First-principles data

## BaCaZnTe3 (space group Cmcm), +2.25% shear strain between [001] and [100]
DD-PBE0 results
computed smallest direct gap: 2.456 eV

## CaMg2Se3 (space group Immm, orthorhombic)
GW (G₀W₀@r2SCAN) results
computed smallest direct gap: 3.728 eV

## Na2SiTe4Zn (space group I-4, tetragonal)
evGW0@r2SCAN results
computed smallest direct gap: 3.188 eV

## Ag4Br5Li (space group I4/m, tetragonal)
r2SCANh results
computed smallest direct gap: 3.257 eV

## Cs2F6Hf (space group P-3m1, trigonal)
PBEsol results
computed smallest direct gap: 7.408 eV

## CaFHO (space group R3m, rhombohedral)
WC results
computed smallest direct gap: 5.184 eV

## Ag4Cl5Na (space group I4/mmm, tetragonal), uniaxially strained by +0.75% along [001]
HSE06 results
computed smallest direct gap: 3.934 eV
energy relative to the unstrained cell: 0.114 meV/atom
uniaxial stress, positive in tension: 0.222 GPa

## AsB2Sb (space group P-4m2, tetragonal), uniaxially strained by -0.75% along [001]
DD-r2SCANH results
computed smallest direct gap: 1.431 eV

## B1 NY, uniaxially strained by +1.5% along [001]
HSE06 results
computed smallest direct gap: 1.532 eV
energy relative to the unstrained cell: 2.846 meV/atom
uniaxial stress, positive in tension: 4.069 GPa
experimental value: unstrained NY (Fm-3m): smallest direct gap 1.45 eV (powder, optical absorption edge)

## Mg2CdHgS2Se2 (space group Pmm2), +1.5% biaxial strain in the (010) plane
HSE06 results
computed smallest direct gap: 2.044 eV

## GaInP2 (space group P3m1, trigonal), external pressure of 0.5 GPa
GW (G₀W₀@PBE) results
computed smallest direct gap: 1.305 eV
experimental value: GaInP2 (alloy, F-43m) at ambient pressure: band gap 1.9 eV (295 K)

## ZnO (space group P63mc)
HSE06 results
computed smallest direct gap: 2.438 eV
experimental value: ZnO (wurtzite, P63mc): band gap 3.37 eV

## GaN4Sc3 (space group Cmmm, orthorhombic)
MGGAC results
computed smallest direct gap: 1.168 eV

## ZnHOF (space group Pmn21)
evGW0@r2SCAN results
computed smallest direct gap: 6.267 eV

## BiI2LuO2 (space group P4mm, tetragonal)
HSE06+D3(BJ) results
computed smallest direct gap: 3.277 eV
hole mass (harmonic mean over directions): 0.583 m_e
shear modulus (Hill average): 29.00 GPa
Young's modulus (Hill average): 71.18 GPa
elastic constant C11: 134.0 GPa
elastic constant C12: 40.95 GPa

## O8Zn6Zr (space group Fm-3m, cubic)
HSE06 results
computed smallest direct gap: 2.973 eV
hole mass (harmonic mean over directions): 0.833 m_e

## cubic CdTe, +2% equibiaxial strain in (110)
LAK results
computed smallest direct gap: 1.123 eV
experimental value: unstrained CdTe (cubic, F-43m): band gap 1.44 eV (direct)

## Cd7S4Te3 (space group R3m)
HSE06 results
computed smallest direct gap: 0.636 eV
hole mass (harmonic mean over directions): 0.303 m_e

## S2Se4TiZr2 (space group C2/m, monoclinic)
TM results
computed smallest direct gap: 0.309 eV

## MgGa2Se4 (space group R-3m)
mTASK results
computed smallest direct gap: 1.752 eV
experimental value: band gap 2.2 eV (290 K, optical absorption)

## α-NO2
r2SCAN+D3(BJ) results
computed smallest direct gap: 3.163 eV

## Ba2I6RbTl (space group R3, rhombohedral)
HSE06 results
computed smallest direct gap: 4.801 eV

## AgNaRb2Se4Ti (space group C222, orthorhombic), external pressure of 8 GPa
PBEsol results
computed smallest direct gap: 0.955 eV

## AgCdInSe3 (space group Cm)
HSE12 results
computed smallest direct gap: 1.050 eV